DFT results

Calculations on ScGaO3 in R32 with revPBE (remark: doubtful) yield a direction-averaged hole mass m_h (harmonic mean) of 1.469 mₑ.
With DFT (PBEsol), we obtain for the (11-20) surface of HfZr in P-6m2 (9.5 Å film) a mean distance to the closest neighbouring atom of 3.008 Å, a slab thickness d between the centres of the outermost atoms of 7.689 Å and a minimum atomic pair distance r_min of 2.970 Å.
Calculations on the trigonal barium silicide(11-20) surface in P-3m1, no. 164 (t_film = 8.2 Å) with DFT (PBE) yield a work function φ of 3.07 eV.
Calculations on the fcc elemental cadmium(111) surface (t_film = 22.7 Å) with PW91 yield a calculated band gap E_g of 0.00 eV. In experiments on bulk Cd (P63/mmc), the band gap is 0 eV (a metal, no gap).
Calculations on the Ge2NiPd(100) surface in Pmn2_1, no. 31 (t_film = 3.6 Å) with DFT (PBE) yield a mean distance to the closest neighbouring atom of 2.477 Å, a slab thickness d between the centres of the outermost atoms of 2.706 Å and a minimum atomic pair distance r_min of 2.477 Å.
With DFT (PBEsol), we obtain for the (11-20) surface of AgAuSSe in R3m (4.0 Å film) (remark: doubtful: it includes the strain energy of another functional's geometry) a surface energy γ of 0.19 J/m².
With r2SCAN meta-GGA, we obtain for AgInTe2 (silver indium ditelluride) in R-3m, no. 166 a cell parameter a of 4.260 Å and a lattice constant c of 20.78 Å.
Calculations on ReFe3 in P63/mmc with DFT (PBE) yield a near-Fermi-level density of states (DOS, window half-width ≈ 0.4 eV) of 1.054 states/eV per atom.